First-principles data

| formula | space group | case | functional | result | experiment |
|---|---|---|---|---|---|
| CsPbO4C | Cm, No. 8 | - | r²SCAN+rVV10 | calculated density 5.46 g/cm3; E_compound − E_competing phases 55 meV per atom; cohesive energy per atom 4.84 eV per atom | - |
| Cr2SiO6 | P42/mnm, No. 136 | - | r²SCAN+U | maximum on-site magnetic moment 1.90 μB; net magnetization 0.58 T; abs((N_↑ − N_↓)/(N_↑ + N_↓)) at EF 100 %; energetic preference for ferromagnetism over the lowest-lying alternative ordering 18 meV per magnetic atom | - |
| SnP2S6 | R3 | - | optB86b-vdW | theoretical Eg 1.10 eV | band gap = 2.3 eV (layered rhombohedral R3, single crystal, UV-Vis-NIR transmission) |
| cobaltite (CoAsS) | - | - | DFT-PBE | calculated density 6.34 g/cm3; cohesive energy per atom 4.14 eV per atom | density = 6.34 g/cm³ (cobaltite) |
| Cs4Ni3F12 (cesium nickel fluoride) | P2/m, No. 10 | element: Ni | PBEsol+U+V | average Hubbard interaction ⟨U⟩ by the linear-response (LR) method 6.98 eV; metal–ligand Hubbard ⟨V⟩ (LR) 1.07 eV; d-orbital contribution to the valence band maximum from PBEsol+U+V 23 % | - |
| PdPtGe (palladium platinum germanide) | P4/nmm, No. 129 | - | DFT-r2SCAN | calculated density 13.03 g/cm3; E_compound − E_competing phases 36 meV per atom; cohesive energy per atom 5.02 eV per atom; density of states at the Fermi energy 0.16 per eV per atom | - |
| Cr3F7 | P-1 | - | r²SCAN+U | volume 12.9 A^3/atom | - |
| oP10-CrB4 | - | - | DFT-r2SCAN | volume 7.3 A^3/atom | CrB4 (Immm): volume = 7.45 Å³/atom (diffraction) |
| KGa(CN2)2 | C2/m | - | DFT-r2SCAN | ΔEf -0.25 eV per atom | - |
| AcO4N | Pmmn, No. 59 | - | r²SCANh | theoretical minimum vertical gap between the valence and conduction bands 3.83 eV; calculated density 6.08 g/cm3; E_compound − E_competing phases -51 meV per atom | - |
| NiNb2O6 (nickel niobium oxide) | P42/mnm, No. 136 | - | r²SCAN+U | magnetization M 0.00 μB/atom | - |
| ordered Rb0.5K1.5S | Pn-3m, No. 224 | - | r²SCAN+rVV10 | calculated density 2.14 g/cm3; E_compound − E_competing phases 20 meV per atom; cohesive energy per atom 2.87 eV per atom | - |
| KClO4 | P6222, No. 180 | - | DFT-PBE | volume 21.2 A^3/atom | KClO4 (Pnma): volume = 14.80 Å³/atom (120 K, diffraction) |
| YMn2PdO6 (yttrium manganese palladium oxide) | Cmmm, No. 65 | - | r²SCAN+U | ΔEf -2.16 eV per atom | - |
| FeAuI4 (iron gold iodide) | I-4, No. 82 | - | DFT-r2SCAN | calculated density 5.40 g/cm3; cohesive energy per atom 2.42 eV per atom | - |
| V4IrPtB4 (vanadium iridium platinum boride) | Immm, No. 71 | - | DFT-r2SCAN | volume 10.2 A^3/atom | - |
| Ca3Pt2Sn3 intermetallic | P-62m, No. 189 | - | DFT-r2SCAN | magnetization M 0.00 μB/atom | - |
| NiAg7O2 (nickel silver oxide) | R-3m, No. 166 | ion: Ag, by: vacancy | the learned potential PET-OMat (on structures that it relaxed and DFT didn't) | activation energy for Ag vacancy hopping (machine-learned force field) 0.59 eV | - |
| ThFe2Ni3 intermetallic | P6/mmm, No. 191 | - | DFT-r2SCAN | maximum on-site magnetic moment 2.85 μB; net magnetization 0.88 T; abs((N_↑ − N_↓)/(N_↑ + N_↓)) at EF 51 %; energetic preference for ferromagnetism over the lowest-lying alternative ordering 47 meV per magnetic atom | - |
| W3Te2Br2 | P-1 | - | DFT-HSE06 | theoretical minimum vertical gap between the valence and conduction bands 2.08 eV | - |
| CsLiMoO4 (cesium lithium molybdenum oxide) | I-4, No. 82 | - | DFT-r2SCAN | calculated density 3.27 g/cm3; cohesive energy per atom 5.01 eV per atom | - |
| LaAlB2O6 | R-3, No. 148 | - | DFT-HSE06 | magnetization M 0.00 μB/atom | - |
| tetragonal BiOBr | P4/nmm, No. 129 | - | r²SCAN+rVV10 | calculated density 8.05 g/cm3; E_compound − E_competing phases -89 meV per atom; cohesive energy per atom 3.56 eV per atom | density = 8.08 g/cm³ (288 K) |
| Sr3P2N3 | Cmce, No. 64 | - | DFT-r2SCAN | magnetization M 0.00 μB/atom | - |